Calculated properties

TaNb3V4O20 (Pm) was studied in PBE+U, where its highest spin magnetic moment among all atomic sites equals 0.000 μ_B. Zr3S4 (Cmmm) was studied in DFT-LDA, where its DOS within ~0.2 eV of EF equals 0.463 states/eV per atom. Within SevenNet-0 (machine-learned potential), VNbO4 (P21) (+1% uniaxial strain along [100]) is found to have a cell volume per atom of 12 Å³/atom. Within LAK, Sn2GeSi2 (Imm2) is found to have a cell volume per atom of 27 Å³/atom. In experiments on CsPbBr3 (Pm-3m), the volume is 40.45 Å³/atom (diffraction). cubic caesium lead bromide (Pm-3m) was studied in DFT (r2SCAN), where its cell volume per atom equals 42 Å³/atom. Mg2SnGeO6 (Cm) (biaxially strained by +1.6% in the (100) plane) was studied in MACE-MPA-0 (machine-learned potential), where its strain energy equals 3.384 meV atom⁻¹ and its mean biaxial stress (tension positive) equals 2.740 GPa. A freestanding sheet of HfTaSe2Te2 (+1% uniaxial strain along the shortest lattice vector) was studied in DFT (PBEsol), where its lattice parameter a equals 3.688 angstrom, its lattice parameter b equals 6.325 angstrom, its mean NN distance equals 2.670 angstrom, its thickness excluding van der Waals radii equals 3.431 angstrom, its minimum distance from Se to its nearest neighbors equals 2.597 angstrom and its d_max from Se to its first coordination shell equals 2.630 angstrom. When unstrained LaAlO3 (perovskite, R-3c) is measured, the band gap is 5.6 eV. Within GW (G0W0@PBE), cubic perovskite lanthanum aluminium oxide (uniaxially strained by +1.6% along [111]) is found to have a calculated smallest direct gap of 4.882 eV. Within PBE+D3(BJ), Zn2NCl (P3m1) (biaxially strained by +3% in the (0001) plane) is found to have a lowest zone-center optical phonon frequency (negative if imaginary) of 68.60 cm⁻¹. Within DFT-LDA, InAlAsSb (Pmm2) (remark: doubtful: the gap is so narrow that the bands may be crossed or inverted) is found to have a calculated bandgap energy of 0.1 eV. NiCu5 (C2/m) ((001)-plane biaxial strain: +2%, cell clamped out of plane) was studied in WC, where its DOS within ~0.2 eV of EF equals 0.435 states/eV per atom. LiGaGe (P63mc) (biaxially strained by +2% in the (0001) plane) was studied in AM05 (remark: doubtful), where its DOS within ~0.2 eV of EF equals 0.103 states/eV per atom.